First-principles data

formula & symmetry & case & method & result & lab value \\
\hline
CoNi$_3$Ag$_2$ & P2/m, monoclinic & - & MS-B86bl & D(E) averaged from about 0.2 eV below to about 0.2 eV above E$_F$ 0.691 states/eV per atom; electron spin polarization in an energy window around E$_F$ -55.75 %; maximum site-projected spin moment 2.045 μB & - \\
Zn3S2Se & I-4m2 & -1.5% biaxial strain in the (100) plane, other dimensions held & DFT (LDA) & calculated VBM–CBM gap 1.61 eV & - \\
orthorhombic yttrium indium oxide & - & - & DFT-PBEsol & static dielectric constant ε$_0$ 37.4 & YInO3 (P63cm): static permittivity 10 (295 K, impedance spectroscopy) \\
Al$_2$Se$_3$ (aluminum selenide) & Cc, monoclinic & +2% biaxial strain in the (001) plane, other dimensions held & DFT-r2SCAN & mean nearest-neighbour (NN) spacing 2.369 angstrom; minimum first-shell distance around Al 2.321 angstrom; maximum first-shell Al–neighbour separation r$_{max}$ 2.466 angstrom & - \\